Computed values

Task: estimate the HISS result for MnB [Cmcm] (ε_biax = +3% in the (001) plane, all other strains zero).
Answer: net magnetic moment μ 1.5 Bohr magnetons per atom
Measurements on unstrained MnB (Cmcm) find a saturation moment per atom of 0.77 μB (10 K, vibrating-sample magnetometry).

Q: What does LDA give for LiAgAl2Sn2Se8 [Imm2]?
A: The theoretical E_gap is 0.2 eV.

Task: estimate the HSE result for Ge4SeTe3 [Cm] (ε_biax = -3.6% in the (001) plane, all other strains zero) (remark: doubtful: two programs disagree under PBEsol).
Answer: d_max from Se to its first coordination shell 2.635 Å

Q: What does HSE give for Pd2AuAl [P4/mmm]?
A: The density of states N(E) averaged over approximately EF ± 0.2 eV is 0.242 states/eV per atom and the average vF is 10.59 10⁵ m/s.

Task: estimate the GGA-PBEsol result for Sc4CoAg3 [P4/mmm] (+1.2% strain applied along the [001] axis).
Answer: mean strain normal to the load axis -0.533 %

Q: What does r2SCAN+rVV10 give for WIrCu [I4mm]?
A: The density of states N(E) averaged over approximately EF ± 0.2 eV is 0.600 states/eV per atom and the average vF is 2.997 10⁵ m/s.

Q: What does HSE06+D3 give for InGa7Se5S3 [P3m1]?
A: The lattice parameter a is 3.731 Å, the cell parameter along the c axis is 32.56 Å, the crystal density is 4.628 g/cm³, the avg. NN distance rNN is 2.435 Å, the minimum first-shell coordination distance d_min of Ga is 2.374 Å and the d_max from Ga to its first coordination shell is 2.622 Å.

Task: estimate the PBEsol+DMFT result for MnPdNiGa [I-4m2] (+2% biaxial strain in the (001) plane, other dimensions held).
Answer: maximum PM-phase persistent d-shell moment 3.683 Bohr magnetons and maximum equal-time d-shell moment 3.808 Bohr magnetons